DFT results

Mo4WRu (#123) / MACE-MPA-0 (machine-learned potential) (remark: without LO-TO splitting) / ω_max(Γ): 219 cm-1
In3AlNP3 (#8) / DFT (r2SCAN) (remark: without LO-TO splitting) / ω_max(Γ): 490 cm-1
Cu2CdSiSeTe3 (#8), -3% uniaxial strain along [100] / HISS (remark: without LO-TO splitting) / ω_max(Γ): 409 cm-1
ordered In0.6Al0.4P0.4Sb0.6 (#160), +3% uniaxial strain along [1-100] / PET-OMat-S (machine-learned potential) (remark: without LO-TO splitting) / ω_max(Γ): 399 cm-1
FrCsAt2 (#123) / optB86b-vdW (remark: without LO-TO splitting) / ω_max(Γ): 59 cm-1
InAl2P2Sb (P3m1) / PET-OMAD-S (machine-learned potential) (remark: without LO-TO splitting) / ω_max(Γ): 408 cm-1
AgPt2Cu (#47) / hybrid DFT (HSE06) (remark: without LO-TO splitting) / ω_max(Γ): 196 cm-1
ordered Sn0.375Ge0.625 (#115), -1.5% biaxial strain in the (110) plane / DFT-PBEsol (remark: without LO-TO splitting) / ω_max(Γ): 252 cm-1
Cr2Ta2C3 (C2/m), +3% biaxial strain in the (010) plane, other dimensions held / DFT-PBEsol (remark: without LO-TO splitting) / ω_max(Γ): 696 cm-1
Hf2Sn3S10 (#164), +5.4% shear strain between [11-20] and [0001] / rVV10 (remark: without LO-TO splitting) / ω_max(Γ): 338 cm-1
ordered CuIn0.5Ga0.5O2 (#58) / PET-MAD-S 1.6+D3(BJ) (machine-learned potential) (remark: without LO-TO splitting) / ω_max(Γ): 748 cm-1
ordered Hg0.5Cd0.5S0.75Te0.25 (#160) / PET-OMat-S (machine-learned potential) (remark: without LO-TO splitting) / ω_max(Γ): 271 cm-1
ZrAs2O6F2 (#164), at 2 GPa / r2SCAN+D3(BJ) (remark: without LO-TO splitting) / ω_max(Γ): 1024 cm-1
YCu3P2 (#164) / hybrid DFT (HSE06) (remark: without LO-TO splitting) / ω_max(Γ): 287 cm-1
Sc4HfRu (#123) / DFT-PBEsol (remark: without LO-TO splitting) / ω_max(Γ): 288 cm-1
Cd5SnS5Te (#156), on the lattice of Pb5SnS5Te / hybrid DFT (HSE06) (remark: without LO-TO splitting) / ω_max(Γ): 292 cm-1
Al4N3P (#215) / DFT-PBEsol (remark: without LO-TO splitting) / ω_max(Γ): 565 cm-1
β-strontium cyanamide (#166), at 8 GPa / DFT-PBEsol (remark: without LO-TO splitting) / ω_max(Γ): 2116 cm-1
Nb2V3Al (#166) / DFT-PBEsol (remark: without LO-TO splitting) / ω_max(Γ): 457 cm-1
MgTi2O4 (#227), +3% biaxial strain in the (110) plane, other dimensions held / GFN1-xTB (tight binding) (remark: without LO-TO splitting) / ω_max(Γ): 502 cm-1
ordered Mg0.25Cd0.25Hg0.25Zn0.25Te (#6) / hybrid DFT (HSE06) (remark: without LO-TO splitting) / ω_max(Γ): 249 cm-1
CdHg3Te4 (I-42m) / PET-OMAD-S (machine-learned potential) (remark: without LO-TO splitting) / ω_max(Γ): 148 cm-1
In4AlAs3Sb2 (Imm2) / DFT (r2SCAN) (remark: without LO-TO splitting) / ω_max(Γ): 327 cm-1
MgBeSi2As4 (#82) / SevenNet-l3i5 (machine-learned potential) (remark: without LO-TO splitting) / ω_max(Γ): 437 cm-1
ullmannite-type IrSbSe (P213) / DFT-PBEsol (remark: without LO-TO splitting) / ω_max(Γ): 237 cm-1
Cu4SiGeS6 (Cm) / DFT-PBEsol (remark: without LO-TO splitting) / ω_max(Γ): 522 cm-1
C3BrN (P21/m), at 1 GPa / rVV10 (remark: without LO-TO splitting) / ω_max(Γ): 2232 cm-1
Cs2K3NaH4Br2 (Amm2) / DFT (r2SCAN) (remark: without LO-TO splitting) / ω_max(Γ): 909 cm-1
Sr2ZnI6 (#12) / r2SCAN+rVV10 (remark: without LO-TO splitting) / ω_max(Γ): 237 cm-1
CaIrZn (#74) / DFT-PBEsol (remark: without LO-TO splitting) / ω_max(Γ): 246 cm-1
AlB2 (aluminum diboride) (#191) / MACE-MPA-0 (machine-learned potential) (remark: without LO-TO splitting) / ω_max(Γ): 638 cm-1 [experiment: highest zone-centre phonon = 980 cm⁻¹ (hexagonal AlB2-type, Raman scattering)]
BeZn2Se3 (#156) / DFT-PBEsol (remark: without LO-TO splitting) / ω_max(Γ): 519 cm-1 [experiment: BeZn2Se3 (alloy, F-43m): highest zone-centre phonon = 466 cm⁻¹ (Raman backscattering)]